First-principles data

PBEsol run on LaCoGe (P4/nmm) finished: lattice constant a = 4.124 Å, lattice constant c = 7.000 Å; vs observed: a = 4.194, c = 7.028 Å (diffraction)
PBEsol run on tetragonal UOTe (P4/nmm), O-site N, 1 of 8 replaced finished: lattice constant a = 3.930 Å, lattice constant c = 7.400 Å, mean distance from the doped site to its 4 nearest neighbours = 2.264 Å, change in volume per atom = -0.367 %